DFT results

hafnium indium carbide MAX phase by PBEsol => electron-phonon resistivity at 300 K 12.2 uOhm cm; vs experiment: resistivity = 20 μΩ cm (polycrystal, 295 K)
hexagonal MoHfP (space group P-62m) by r2SCAN => electron-phonon resistivity at 300 K 43.7 uOhm cm
cubic Cd3PdCa4 (space group Im-3m) by r2SCAN => electron-phonon resistivity at 300 K 14.9 uOhm cm
D022 HfAl3 (space group I4/mmm) by r2SCAN => electron-phonon resistivity at 300 K 9.5 uOhm cm
tetragonal Pd2YSi2 (space group I4/mmm) by r2SCAN => electron-phonon resistivity at 300 K 14.3 uOhm cm
cubic CdY3O (space group Pm-3m) by r2SCAN => electron-phonon resistivity at 300 K 26.1 uOhm cm
spinel CuRh2S4 (space group Fd-3m) by r2SCAN => electron-phonon resistivity at 300 K 206.6 uOhm cm; vs experiment: resistivity = 5000 μΩ cm (spinel, 300 K)
Rh3Sb (space group Pm-3m) by PBEsol => electron-phonon resistivity at 300 K 19.2 uOhm cm
tetragonal Zn2Au4Ca (space group I4/mmm) by PBEsol => electron-phonon resistivity at 300 K 13.6 uOhm cm
tetragonal Zn2PtNi (space group I4/mmm) by PBEsol => electron-phonon resistivity at 300 K 3.8 uOhm cm
tetragonal PtLi3H3 (space group P4/mmm) by PBEsol => electron-phonon resistivity at 300 K 10.4 uOhm cm
rhombohedral Ta3HfC4 (space group R-3m) by PBEsol => electron-phonon resistivity at 300 K 20.6 uOhm cm
Lu2AlSi2 (space group Immm) by PBEsol => electron-phonon resistivity at 300 K 20.8 uOhm cm
zirconium tin carbide MAX phase (space group P63/mmc) by r2SCAN => electron-phonon resistivity at 300 K 17.1 uOhm cm
trigonal ZnMo2Ti3 (space group P-3m1) by PBEsol => electron-phonon resistivity at 300 K 47.2 uOhm cm
tetragonal Al5CoZr (space group P4/mmm) by r2SCAN => electron-phonon resistivity at 300 K 9.5 uOhm cm